DFT results

ScTaN2O [Fmm2] / HSE / density 7.067 g/cm³ / mean distance to the nearest neighbour 1.992 Å / lattice constant a 7.619 Å / lattice constant b 7.727 Å / lattice constant c 8.618 Å / mean distance from the Sc site to its 8 nearest neighbours 2.453 Å
Zr4Pd4Li3Ag [Imm2] / r²SCAN / density 7.313 g/cm³ / mean distance to the nearest neighbour 2.731 Å / lattice constant a 4.901 Å / lattice constant b 9.809 Å / lattice constant c 8.685 Å / mean distance from Ag to its 10 nearest neighbours 2.900 Å
Rb2LuScS4 [P2/m] / r²SCAN / density 4.267 g/cm³ / mean distance to the nearest neighbour 2.808 Å / lattice constant a 6.777 Å / lattice constant b 3.915 Å / lattice constant c 7.942 Å / β of the conventional cell 106.5 °
B19 VPt [Pmma] / r²SCAN / density 14.58 g/cm³ / mean distance to the nearest neighbour 2.664 Å / lattice constant a 4.378 Å / lattice constant b 2.681 Å / lattice constant c 4.776 Å / mean distance from the V site to its 12 nearest neighbours 2.702 Å [experiment: a = 4.413, b = 2.693, c = 4.767 Å (X-ray powder diffraction, on the paper's own axes)]
MgZn3Cl8 [C2] / GGA-PBEsol / density 2.594 g/cm³ / mean distance to the nearest neighbour 2.270 Å / β of the conventional cell 90.03 ° / mean distance from Zn to its 4 nearest neighbours 2.265 Å / mean distance from Mg to its 4 nearest neighbours 2.352 Å
FrKBr2 [R-3m] / r²SCAN / density 4.037 g/cm³ / mean distance to the nearest neighbour 3.441 Å / lattice constant a 4.919 Å / lattice constant c 24.85 Å / mean distance from the Br site to its 6 nearest neighbours 3.522 Å
NbTiSi [I4/mmm] / r²SCAN / density 5.936 g/cm³ / mean distance to the nearest neighbour 2.619 Å / lattice constant a 3.624 Å / lattice constant c 14.38 Å / mean distance from the Nb site to its 5 nearest neighbours 2.652 Å
Y2Al2Se [R-3m] / r²SCAN / density 4.438 g/cm³ / mean distance to the nearest neighbour 2.765 Å / lattice constant a 4.221 Å / lattice constant c 22.60 Å / mean distance from the Al site to its 3 nearest neighbours 2.465 Å
ScSn2TaO6 [Amm2] / r²SCAN / density 6.680 g/cm³ / mean distance to the nearest neighbour 1.993 Å / lattice constant a 8.012 Å / lattice constant b 5.867 Å / lattice constant c 5.916 Å / mean distance from the Sn site to its 3 nearest neighbours 2.250 Å
Cd2HgMg2S5 [R3m] / r²SCAN / density 4.310 g/cm³ / mean distance to the nearest neighbour 2.491 Å / lattice constant a 4.105 Å / lattice constant c 50.23 Å / mean distance from the Mg site to its 4 nearest neighbours 2.474 Å
Sc2YAl3N6 [P3m1] / r²SCAN / density 4.604 g/cm³ / mean distance to the nearest neighbour 2.151 Å / lattice constant a 3.084 Å / lattice constant c 15.06 Å / mean distance from the Y site to its 6 nearest neighbours 2.325 Å
Ti3WO8 [Immm] / r²SCAN / density 5.900 g/cm³ / mean distance to the nearest neighbour 1.960 Å / lattice constant a 5.928 Å / lattice constant b 6.527 Å / lattice constant c 6.625 Å / mean distance from the Ti site to its 6 nearest neighbours 1.980 Å
In4BN4Sb [R3m], at 3 GPa / r²SCAN / density 6.697 g/cm³ / mean distance to the nearest neighbour 2.086 Å / mean distance from the N site to its 4 nearest neighbours 2.074 Å
Li6AsBi [P-6m2] / r²SCAN / density 3.680 g/cm³ / mean distance to the nearest neighbour 2.609 Å / lattice constant a 4.569 Å / lattice constant c 8.125 Å / mean distance from the Bi site to its 11 nearest neighbours 2.864 Å
AlInTeS5 [P1] / GGA-PBEsol / density 3.533 g/cm³ / mean distance to the nearest neighbour 2.329 Å / lattice constant a 6.377 Å / lattice constant b 6.441 Å / lattice constant c 6.475 Å / mean distance from the Al site to its 4 nearest neighbours 2.310 Å
KNaCa2Cl2Br4 [Amm2] / r²SCAN / density 3.016 g/cm³ / mean distance to the nearest neighbour 2.850 Å / lattice constant a 10.13 Å / lattice constant b 4.211 Å / lattice constant c 13.75 Å / mean distance from K to its 8 nearest neighbours 3.341 Å